compound	space group	system	method	remark	volume [Å³ per atom]	measured
ordered K₀.₅Li₀.₅Te	No. 194	under 2 GPa	PBE+D4	-	30.9	-
tungsten diphosphide (WP₂)	No. 12	+0.8% uniaxial strain parallel to [010]	PBEsol	-	14.5	unstrained WP2 (C2/m): volume 14.60 Å³/atom (diffraction)
Ti₄Co₇Al₆	No. 229	-	PBEsol	-	12.9	-
In₂AlGaO₆	No. 146	biaxial ε_∥ = +1.2%, (0001) plane	PET-OMAD-S+D3(BJ) (machine-learned potential)	-	10.9	-
TaTi3Si2Ge2	Pmmm	-1.5% biaxial strain in the (100) plane	MACE-MPA-0 (machine-learned potential)	-	15.6	-
Hg₅S₂Se₂Te	No. 44	29% unlike-species pairs, Imm2 ordering	PET-OMat-S (machine-learned potential)	-	30.4	-
Sr₂HfZrO₆	No. 25	under 3 GPa	optB88-vdW	doubtful: this method may have relaxed the cell to another structure than the given one	14.0	-
In₃GaAs₂Sb₂	No. 115	biaxial ε_∥ = +1.5%, (001) plane	PET-OMAD-S (machine-learned potential)	-	30.2	-